{"compound": "FeAl2O4", "space_group": "Fd-3m", "method": "r2SCAN0", "calculated min. direct gap [eV]": 4.93}
{"compound": "B1 AgBr", "system": "geometry: r2SCAN", "method": "DD-RSH-CAM with spin-orbit coupling", "calculated min. direct gap [eV]": 4.30, "experimental value": "AgBr (phase not stated): smallest direct gap 4.44 eV (4.2 K, exciton peak plus binding energy, optical absorption)"}
{"compound": "B4 C1", "space_group": "Cm", "system": "geometry: r2SCAN", "method": "CAM-B3LYP", "calculated min. direct gap [eV]": 7.06, "experimental value": "B4 C1 (R-3m): band gap 2.09 eV (optical measurements)"}
{"compound": "M'-YTaO₄", "space_group": "P2/c", "method": "HSE06", "calculated min. direct gap [eV]": 6.16, "experimental value": "YTaO4 (C2/c): band gap 5.0 eV (transmittance)"}
{"compound": "Ba2 Co1 O6 W1", "space_group": "Fm3̄m", "method": "HSEsol", "calculated min. direct gap [eV]": 3.26}
{"compound": "orthorhombic SrPbO₃", "method": "B3LYP", "calculated min. direct gap [eV]": 1.65, "experimental value": "band gap 1.76 eV (optical)"}
{"compound": "Co1 F3 Rb1", "space_group": "Pm3̄m", "method": "r2SCAN+U", "calculated min. direct gap [eV]": 3.91}
{"compound": "Cl3 In1", "space_group": "C2/m", "method": "r2SCAN0", "calculated min. direct gap [eV]": 6.36}
{"compound": "CsH2PO4", "space_group": "P21/m", "method": "PBE0", "calculated min. direct gap [eV]": 7.79}
{"compound": "In2 Te3", "space_group": "Imm2", "system": "geometry: r2SCAN-rVV10", "method": "an optimally tuned hybrid with spin-orbit coupling", "calculated min. direct gap [eV]": 1.02, "experimental value": "In2 Te3 (F-43m): smallest direct gap 1.14 eV (298 K)"}
{"compound": "Nb2 O7 Sr2", "space_group": "Cmc2₁", "method": "r2SCAN+rVV10", "calculated min. direct gap [eV]": 3.40, "experimental value": "band gap 3.9 eV (layered perovskite)"}
{"compound": "1T-GeI₂", "system": "geometry: r2SCAN-rVV10", "method": "DD-r2SCANH with spin-orbit coupling", "calculated min. direct gap [eV]": 2.69, "experimental value": "band gap 2.59 eV (optical measurement)"}
{"compound": "O1 S6 Sn2 Sr2 Zn1", "space_group": "P4̄2₁m", "system": "geometry: r2SCAN", "method": "HISS", "calculated min. direct gap [eV]": 3.70, "experimental value": "band gap 3.52 eV"}
{"compound": "1:2 ordered perovskite Ba₃MgTa₂O₉", "system": "geometry: r2SCAN", "method": "G₀W₀@r2SCAN, plus r2SCAN's shift by spin-orbit coupling", "calculated min. direct gap [eV]": 5.54}
{"compound": "Cs5 P5 Se12", "space_group": "P4̄", "system": "geometry: r2SCAN-rVV10", "method": "G₀W₀@r2SCAN", "calculated min. direct gap [eV]": 3.02, "experimental value": "optical gap 2.17 eV (approximate absorption edge)"}
{"compound": "H1 Li1 O1", "space_group": "P4/nmm", "method": "r2SCANh", "calculated min. direct gap [eV]": 5.79}
{"compound": "pyrite-type OsS₂", "system": "geometry: r2SCAN", "method": "GLLB-SC", "calculated min. direct gap [eV]": 1.05}
{"compound": "chalcopyrite AgAlSe₂", "space_group": "I4̄2d", "system": "geometry: r2SCAN", "method": "evGW0", "calculated min. direct gap [eV]": 2.77, "experimental value": "band gap 2.55 eV"}
{"compound": "Cl1 Na1", "method": "BLYP", "calculated min. direct gap [eV]": 4.89, "experimental value": "band gap 8.5 eV"}
{"compound": "CrS", "space_group": "C2/c", "method": "PBE0", "calculated min. direct gap [eV]": 2.85}
{"compound": "kesterite Cu₂ZnGeSe₄", "system": "geometry: r2SCAN", "method": "r2SCAN0", "calculated min. direct gap [eV]": 1.88, "experimental value": "band gap 1.38 eV (powder, diffuse reflectance)"}
{"compound": "Ruddlesden–Popper Sr3Ti2O7", "space_group": "I4/mmm", "system": "on the r2SCAN structure", "method": "mTASK", "calculated min. direct gap [eV]": 3.22}
{"compound": "Cu2 O2 Pb1", "space_group": "C2/c", "method": "rVV10", "calculated min. direct gap [eV]": 0.77, "experimental value": "band gap 1.7 eV (powder, optical measurement)"}
{"compound": "orthorhombic LuFeO3", "space_group": "Pnma", "system": "on the r2SCAN+U structure", "method": "B3LYP", "calculated min. direct gap [eV]": 3.57, "experimental value": "band gap 2.06 eV (orthorhombic perovskite, powder, UV-vis absorbance)"}
{"compound": "antifluorite Li₂Se", "method": "PBE0", "calculated min. direct gap [eV]": 5.08}
{"compound": "zircon-type LuPO4", "space_group": "I41/amd", "method": "r2SCAN0", "calculated min. direct gap [eV]": 9.38, "experimental value": "optical gap 8.6 eV (host exciton creation energy)"}
{"compound": "beta-CdTeO₃", "space_group": "Pnma", "method": "PBE0", "calculated min. direct gap [eV]": 4.66}
{"compound": "xenotime YPO₄", "space_group": "I4₁/amd", "system": "geometry: r2SCAN", "method": "TASK", "calculated min. direct gap [eV]": 8.03, "experimental value": "optical gap 8.55 eV (powder, 7 K, exciton peak in VUV luminescence excitation spectrum)"}
{"compound": "orthorhombic perovskite AgNbO₃", "space_group": "Pbcm", "system": "geometry: r2SCAN", "method": "B3LYP", "calculated min. direct gap [eV]": 3.56, "experimental value": "band gap 2.8 eV (polycrystal, UV-vis absorption)"}
{"compound": "Magnéli phase V₅O₉", "method": "HSEsol", "calculated min. direct gap [eV]": 1.37, "experimental value": "band gap 0.2 eV"}
{"compound": "dolomite CaMg(CO₃)₂", "space_group": "R3̄", "method": "revPBE", "calculated min. direct gap [eV]": 5.49}
{"compound": "Ca3Fe2Si3O12", "space_group": "Ia-3d", "method": "B3LYP", "calculated min. direct gap [eV]": 3.85}